ScAlP2 (P3m1); LDA; atomic volume: 22.4 Å^3/atom
NaNGeO (R3m); MACE-MPA-0 (machine-learned potential); atomic volume: 20.6 Å^3/atom
TiSi3C4 (P-4m2), -1% isotropic strain within the (001) plane; GGA-PBE; atomic volume: 11.1 Å^3/atom
Co2ZrSi2 (I4/mmm); rev-vdW-DF2; atomic volume: 13.4 Å^3/atom
CaCdC2O6 (R-3); GGA-PBEsol; atomic volume: 11.8 Å^3/atom
cubic ZrC; GGA-PBE; atomic volume: 13.2 Å^3/atom; vs measured: volume = 12.98 Å³/atom (298 K, diffraction)
WMoC (R3m); SevenNet-l3i5 (machine-learned potential); atomic volume: 12.8 Å^3/atom
kotulskite (PdTe), -3.6% [0001] uniaxial strain; PET-OMat-S (machine-learned potential); atomic volume: 21.7 Å^3/atom; vs measured: unstrained PdTe (P63/mmc): volume = 21.17 Å³/atom (diffraction)
ilmenite-type ZnSiO3; LDA; atomic volume: 8.7 Å^3/atom; vs measured: ZnSiO3 (C2/c): volume = 11.05 Å³/atom (diffraction)
fluorite-type PtSn2 (Fm-3m); SCAN; atomic volume: 21.9 Å^3/atom; vs measured: volume = 22.19 Å³/atom (diffraction)
LaN2 (Fm-3m); LDA; atomic volume: 15.5 Å^3/atom
CsCl-type MgAu, -2.4% [001] uniaxial strain; r²SCAN; atomic volume: 17.5 Å^3/atom; vs measured: unstrained MgAu (Pm-3m): volume = 17.31 Å³/atom (diffraction)
half-Heusler HfNiSn, +3.6% isotropic strain within the (001) plane; GGA-PBEsol; atomic volume: 19.3 Å^3/atom; vs measured: unstrained HfNiSn (F-43m): volume = 18.76 Å³/atom (diffraction)
Al; GGA-PBE; atomic volume: 16.6 Å^3/atom; vs measured: volume = 16.41 Å³/atom (diffraction)
Cd2TeS (Cm); GGA-PBE; atomic volume: 30.6 Å^3/atom
Mo2Al3 (I4/mmm); GGA-PBE; atomic volume: 15.5 Å^3/atom
YPtP (F-43m); r²SCAN; atomic volume: 20.6 Å^3/atom
rock-salt TaC (Fm-3m); GGA-PBE; atomic volume: 11.2 Å^3/atom; vs measured: volume = 11.04 Å³/atom (diffraction)
CaCl2 (Fm-3m); GGA-PBE; atomic volume: 25.2 Å^3/atom; vs measured: CaCl2 (Pnnm): volume = 28.09 Å³/atom (diffraction)
AlBN2 (P-4m2); GGA-PBE; atomic volume: 8.2 Å^3/atom
ScAlN2 (P3m1); GGA-PBEsol; atomic volume: 12.2 Å^3/atom
zircon-type LuVO4 (I41/amd), at 3 GPa; PET-OMAD-S (machine-learned potential); atomic volume: 12.5 Å^3/atom; vs measured: LuVO4 (I41/amd) at ambient pressure: volume = 12.80 Å³/atom (298 K, diffraction)
Al2AsSb (P-4m2), -1.2% [001] uniaxial strain; LDA; atomic volume: 25.2 Å^3/atom
GaInSb2 (C222); MS2; atomic volume: 24.6 Å^3/atom